Calculated properties

| Compound | Space group | Theory | Remark | Formation energy [eV per atom] | expt. |
|---|---|---|---|---|---|
| AuPd2In | No. 164 | PBEsol | - | -0.21 | - |
| K2Li2TeS | No. 74 | LDA | - | -1.21 | - |
| rock-salt BaTe | - | PBEsol | - | -1.79 | formation enthalpy = -269.6 kJ/mol, or -1.397 eV/atom |
| ZrTaC2 | P4/mmm | PBEsol | - | -0.82 | - |
| TaMoN2 | P-6m2 | r2SCAN | - | -0.77 | - |
| Ta2HfC3 | No. 139 | MACE-MPA-0 (machine-learned potential) | - | -0.81 | - |
| ordered Hf0.5Ti0.5N | No. 187 | PET-OMAD-S (machine-learned potential) | - | -1.86 | - |
| YCdPb | F-43m | PET-OMAD-S (machine-learned potential) | - | -0.22 | - |
| WNi | Pm-3m | PBEsol | - | 0.32 | - |
| zinc-blende CdS | No. 216 | PET-OMat-S (machine-learned potential) | - | -0.65 | formation enthalpy = -148 kJ/mol, or -0.765 eV per atom (give or take 0.022, at 298 K, by oxide melt solution calorimetry) |
| TaWC | No. 156 | r2SCAN | - | -0.40 | - |
| ScCuS2 | No. 156 | WC | doubtful: it includes the strain energy of another functional's geometry | -1.36 | - |
| Ta2CSi | No. 25 | PBEsol | - | -0.21 | - |
| TiTaAl2 | No. 47 | PBE | - | -0.33 | - |
| Cd2HgS2Se | No. 119 | PBEsol | - | -0.45 | - |
| ordered IrGe0.5Si0.5 | No. 225 | SevenNet-0 (machine-learned potential) | - | -0.19 | - |